Computed values

MACE-MPA-0 (machine-learned potential) gives MgCdZn5Te7 in R3m an average volume per atom of 31.4 Å^3/atom.

PET-OMat-S (machine-learned potential) gives CaCu2Hf in P4/mmm an average volume per atom of 19.4 Å^3/atom.

PET-OMat-S (machine-learned potential) predicts that Au2BaGa2Hf in P-6m2 has an average volume per atom of 23.3 Å^3/atom.

PET-OMAD-S (machine-learned potential) gives Ge4HfTa4Ti3 in I4mm an average volume per atom of 17.1 Å^3/atom.

DFT (PBEsol) gives Ba3Pb2S8Sr in C2 an average volume per atom of 28.9 Å^3/atom.

In the lab, NiNb2O6 (Pbcn) shows a volume of 11.16 Å³/atom (diffraction). DFT (PBEsol) predicts that nickel niobate (NiNb2O6) in C2/m has an average volume per atom of 11.8 Å^3/atom.

vdW-DF2 gives N3Ti4 in Cmmm an average volume per atom of 11.5 Å^3/atom.

GFN1-xTB (tight binding) gives Ti4MoV3C4 in R3m an average volume per atom of 11.3 Å^3/atom.

hybrid DFT (HSE06) gives Ag2K2SeTe in P-6m2 an average volume per atom of 30.3 Å^3/atom.

In the lab, ClKO4 (Pnma) shows a volume of 14.80 Å³/atom (120 K, diffraction). DFT (PBEsol) predicts that ClKO4 in I-42m has an average volume per atom of 17.0 Å^3/atom.

HSE03 gives GaPbTi4 in P-6m2 an average volume per atom of 17.4 Å^3/atom.

Measurements on SF6 (C2/m) at ambient pressure find a volume of 12.64 Å³/atom (diffraction). HSE06+D3 predicts that bcc SF6 in Im-3m (at 8 GPa) has an average volume per atom of 10.8 Å^3/atom.

PET-OMAD-S+D3(BJ) (machine-learned potential) predicts that GaInSb2Se2 in Pm has an average volume per atom of 28.2 Å^3/atom.

Stillinger-Weber (force field) predicts that Cd2STe in P-4m2 (+3.6% uniaxial strain along [100]) has an average volume per atom of 29.6 Å^3/atom.

r2SCAN0 gives SrSnSSe in P4/mmm an average volume per atom of 27.5 Å^3/atom.

DFT (LDA) gives ordered Mg0.25Zn0.75Te in P-43m (+1.5% biaxial strain in the (110) plane) an average volume per atom of 29.7 Å^3/atom.